Sr$_{2}$Ca$_{2}$Zn$_{2}$P$_{2}$BiSb (space group Cm) by r2SCAN meta-GGA → min. optical phonon freq. at Γ (imag. as negative) 40.85 1/cm
CdZnS$_{2}$ (space group R3m) by HSE06 hybrid DFT → mean atomic volume 22.6 Å3/atom
Cu$_{2}$ZnSiS$_{2}$Se$_{2}$ (space group Fmm2) by HSE06 hybrid DFT → calculated min. direct gap 1.988 eV
Li$_{2}$TlAs (space group Fm-3m) by DFT-LDA → min. optical phonon freq. at Γ (imag. as negative) 38.39 1/cm
RbCaH$_{2}$F (space group P4/mmm) by HSE06 hybrid DFT → mean atomic volume 18.3 Å3/atom
CdGeSe$_{2}$ (space group P4/mmm) by HSE06 hybrid DFT → incompressibility 66 GPa
InAlPSb (space group Pmm2) by HSE06 hybrid DFT (remark: without LO-TO splitting) → ω$_{max}$(Γ) 386 1/cm
InAlN2 (space group R-3m), at 12 GPa by PET-OMat-S (machine-learned potential) → orientation-averaged phonon thermal conductivity at 300 K 17.12 W/(m·K), 300 K lattice thermal conductivity (LTC) transverse to the c axis 17.44 W/(m·K), c-axis component of the lattice thermal conductivity tensor at 300 K 16.48 W/(m·K), isotropic average of the lattice thermal conductivity tensor at 300 K in the absence of isotopic disorder 17.14 W/(m·K)
wurtzite ZnSe (space group P63mc), at 3 GPa by PET-OMAD-S (machine-learned potential) → G$_{Hill}$ 27.33 GPa, Hill-averaged Young's modulus 73.05 GPa, elastic stiffness constant C$_{11}$ 112.5 GPa, elastic stiffness constant C$_{12}$ 59.67 GPa, elastic stiffness constant C$_{13}$ 47.32 GPa, elastic stiffness constant C$_{33}$ 135.9 GPa; vs measured: ZnSe (F-43m) at ambient pressure: shear modulus 28.5 GPa (polycrystal); ZnSe (zinc blende, F-43m) at ambient pressure: Young's modulus 67.3 GPa
CaB$_{2}$GeO$_{6}$ (space group R-3) by DFT (PBEsol) → min. optical phonon freq. at Γ (imag. as negative) 182.5 1/cm, average electronic part of the relative permittivity 3.342, orientation-averaged phonon thermal conductivity at 300 K 11.96 W/(m·K), 300 K lattice thermal conductivity (LTC) transverse to the c axis 14.03 W/(m·K), c-axis component of the lattice thermal conductivity tensor at 300 K 7.819 W/(m·K), isotropic average of the lattice thermal conductivity tensor at 300 K in the absence of isotopic disorder 12.19 W/(m·K)
SrLa$_{2}$ (space group I4/mmm) by DFT (PBEsol) → directionally averaged resistivity–mean free path product 19.38 10⁻¹⁶ Ω m², bulk resistivity × MFP, basal plane 14.95 10⁻¹⁶ Ω m², ρ$_{0}$ × λ (∥ c) 47.60 10⁻¹⁶ Ω m², isotropic Poisson ratio (VRH) 0.242, polycrystalline longitudinal sound velocity 2.719 km s⁻¹, transverse sound velocity v$_{t}$ of the polycrystalline aggregate 1.586 km s⁻¹
Ti$_{2}$RuAl (space group Immm) by MS0 → mean atomic volume 15.2 Å3/atom
Mg$_{2}$Hg$_{4}$Se$_{3}$S$_{3}$ (space group P1) by PET-OMAD-S (machine-learned potential) → min. optical phonon freq. at Γ (imag. as negative) 21.83 1/cm
Mg$_{4}$S$_{5}$O$_{3}$ (space group R3) by DFT (PBEsol) → E$_{form}$ -1.28 eV atom⁻¹
Ta$_{5}$TiC$_{3}$ (space group P3m1) by r²SCAN+D3(BJ)-ATM → mean atomic volume 13.6 Å3/atom
CaB$_{2}$HfO$_{6}$ (space group R-3c) by DFT (PBEsol) → min. optical phonon freq. at Γ (imag. as negative) 48.10 1/cm, average electronic part of the relative permittivity 3.427, directionally averaged long-wavelength refractive index 1.851, Δn (n$_{e}$ − n$_{o}$) -0.137
WGe2 (space group I4/mmm) by r2SCAN meta-GGA → density of states N(E) averaged over approximately E$_{F}$ ± 0.2 eV 0.210 states/eV per atom, Fermi velocity averaged over the Fermi surface 4.631 10⁵ m/s, G$_{Hill}$ 150.9 GPa, Hill-averaged Young's modulus 358.4 GPa, elastic stiffness constant C$_{11}$ 349.1 GPa, elastic stiffness constant C$_{12}$ 122.2 GPa
Sn$_{5}$S$_{4}$Te (space group R-3m), cell parameters taken from Pb$_{5}$S$_{4}$Te by PET-OMat-S (machine-learned potential) (remark: without LO-TO splitting) → ω$_{max}$(Γ) 198 1/cm
Ca$_{2}$LaS$_{3}$ (space group P-3m1) by PET-OMat-S (machine-learned potential) → G$_{Hill}$ 39.43 GPa, Hill-averaged Young's modulus 97.60 GPa, elastic stiffness constant C$_{11}$ 111.5 GPa, elastic stiffness constant C$_{12}$ 32.39 GPa, elastic stiffness constant C$_{13}$ 42.18 GPa, elastic stiffness constant C$_{33}$ 101.5 GPa
Mg$_{3}$SSe$_{2}$ (space group Immm), +2% (001) biaxial strain by r2SCAN meta-GGA → mean atomic volume 20.0 Å3/atom
SrCa$_{5}$P$_{3}$At$_{3}$ (space group Cm) by DFT (PBEsol) → calculated VBM–CBM gap 1.57 eV
SnGe (space group P-6m2) by r2SCAN meta-GGA → density of states N(E) averaged over approximately E$_{F}$ ± 0.2 eV 0.025 states/eV per atom
Sc$_{3}$As$_{2}$S (space group Immm) by r2SCAN meta-GGA → lattice parameter along the a axis 3.811 Å, lattice constant b 5.394 Å, c lattice constant 11.44 Å, mass density 4.475 g/cm3, mean NN distance 2.694 Å, shortest Sc–neighbor distance in the first coordination shell 2.692 Å
YTiInAl (space group P4mm), cell parameters taken from YScInAl by DFT-LDA → density of states N(E) averaged over approximately E$_{F}$ ± 0.2 eV 1.050 states/eV per atom, Fermi velocity averaged over the Fermi surface 2.182 10⁵ m/s, spin polarization near the Fermi level 14.17 %, maximum site-projected spin moment 0.489 μ_B
Li2Ga2S3Se (space group C2) by r2SCAN meta-GGA → calculated VBM–CBM gap 3.35 eV
In2PBi (space group I-42d), on the lattice of In2AsBi by PBEsol+D3(BJ) → calculated VBM–CBM gap 0.00 eV
Ba$_{3}$OS$_{2}$ (space group P-3m1) by SevenNet-0 (machine-learned potential) → mean atomic volume 29.2 Å3/atom
Y5B (space group C2/m) by DFT (PBEsol) → calculated VBM–CBM gap 0.00 eV
MgHf2Au3 (space group P4/mmm) by revTPSS → density of states N(E) averaged over approximately E$_{F}$ ± 0.2 eV 0.749 states/eV per atom
L21 TiCo$_{2}$Ge, -1% (110) biaxial strain by r²SCAN+SOC → net magnetic moment μ 0.50 μB/atom; vs measured: TiCo2Ge (Fm-3m): net moment 0.497 μB/atom (roughly, at 2 K, by SQUID magnetometry, on a polycrystal)
CoAuSn$_{4}$ (space group P4/mmm) by DFT (PBEsol) → mean atomic volume 21.8 Å3/atom
Ba$_{4}$ZnIn (space group P4/mmm) by r2SCAN meta-GGA → Drude plasma energy ħω_p averaged over directions 2.905 eV, in-plane Drude plasma frequency 3.241 eV, c-axis Drude plasma frequency 2.076 eV, directionally averaged resistivity–mean free path product 27.76 10⁻¹⁶ Ω m², bulk resistivity × MFP, basal plane 22.41 10⁻¹⁶ Ω m², ρ$_{0}$ × λ (∥ c) 53.14 10⁻¹⁶ Ω m²